Computed values

ordered Sc0.5Al0.5N(0 0 1) [I41/amd], thickness t = 8.4 Å
functional: DFT-PBEsol
conduction band minimum below the vacuum level: 2.60 eV

Al6As5P [P31m], (10-10) surface, 18.1 Å film
functional: SCAN
conduction band minimum below the vacuum level: 3.79 eV

WMoSe4 [Pm], sheet, 4 layers
functional: DFT (LDA)
remark: doubtful
conduction band minimum below the vacuum level: 4.34 eV

BiSb3Se2Te4 [Cm], (010) surface, 6.3 Å film
functional: DFT (LDA)
conduction band minimum below the vacuum level: 4.49 eV

LiBeAs(1 0 0) [P4/nmm], thickness t = 3.7 Å
functional: DFT-PBE
conduction band minimum below the vacuum level: 2.47 eV

BN [Fmm2], sheet, 5 layers
functional: DFT-r2SCAN
conduction band minimum below the vacuum level: 1.19 eV
experiment: BN (cubic, F-43m): electron affinity = -0.3 eV

ordered Ga0.5Al0.5N(11-20) [R-3m], thickness t = 8.8 Å
functional: DFT (LDA)
conduction band minimum below the vacuum level: 4.48 eV

tetradymite-type Sb2SeTe2 [R-3m], sheet, 1 layer
functional: PBEsol+D3
conduction band minimum below the vacuum level: 4.11 eV

ordered Ge0.5Si0.5O2(1 0 0) [P-421m], thickness t = 8.7 Å
functional: DFT-r2SCAN
conduction band minimum below the vacuum level: 5.42 eV

CaGeN2 [I-42d], (110) surface, 5.7 Å film
functional: PBEsol+D3(BJ)
conduction band minimum below the vacuum level: 2.63 eV

NaCl-type NaH(1 1 0), thickness t = 11.9 Å
functional: DFT-r2SCAN
conduction band minimum below the vacuum level: 0.91 eV

CaBe2As2(11-20) [P-3m1], thickness t = 3.9 Å
functional: HSE06@PBE
conduction band minimum below the vacuum level: 2.06 eV

Cu2O [Pn-3m], (111) surface, 7.3 Å film
functional: DFT-r2SCAN
conduction band minimum below the vacuum level: 4.06 eV
experiment: Cu2O (Pn-3m): electron affinity = 3.1 eV (approximate value)

ordered Sc0.5In0.5N(1 1 0) [P4/mmm], thickness t = 9.1 Å
functional: DFT-r2SCAN
conduction band minimum below the vacuum level: 3.45 eV

ordered ZnS0.5Se0.5(11-20) [R3m], thickness t = 5.8 Å
functional: DFT-PBEsol
conduction band minimum below the vacuum level: 3.71 eV

Sn2PtS3Se3, neutral Se vacancy (site 1 of 3) in a sheet, 27-atom cell
functional: DFT-PBEsol
remark: doubtful
conduction band minimum below the vacuum level: 4.78 eV

alpha-quartz SiO2 [P3221], (0001) surface, 9.1 Å film
functional: PBE+D3(BJ)
conduction band minimum below the vacuum level: 4.71 eV
experiment: SiO2 (phase not stated): electron affinity = 0.9 eV

BiSbSe2Te [R3m], nanosheet, 2L
functional: HSE06@PBE
conduction band minimum below the vacuum level: 4.52 eV

MgNSe3 [R-3], sheet, 1 layer
functional: PBE+D3(BJ)
conduction band minimum below the vacuum level: 5.33 eV

chalcopyrite ZnGeP2(1 1 0) [I-42d], thickness t = 5.8 Å
functional: HSE03
conduction band minimum below the vacuum level: 5.02 eV
experiment: ZnGeP2 (I-42d): electron affinity = 3.58 eV

rock-salt PbTe(0 0 1) [Fm-3m], thickness t = 9.6 Å
functional: HSE03
conduction band minimum below the vacuum level: 3.60 eV
experiment: PbTe (Fm-3m): electron affinity = 4.6 eV (photoemission)

GeSi5 [P3m1], (11-20) surface, 7.8 Å film, hydrogen-capped
functional: HSE06@PBE
conduction band minimum below the vacuum level: 3.24 eV

ordered Hg0.4Zn0.6S0.8Se0.2(11-20) [R3m], thickness t = 5.9 Å
functional: DFT-PBE
conduction band minimum below the vacuum level: 3.75 eV

A-type Sc2O3(0001), thickness t = 5.5 Å
functional: DFT-PBEsol
conduction band minimum below the vacuum level: 3.15 eV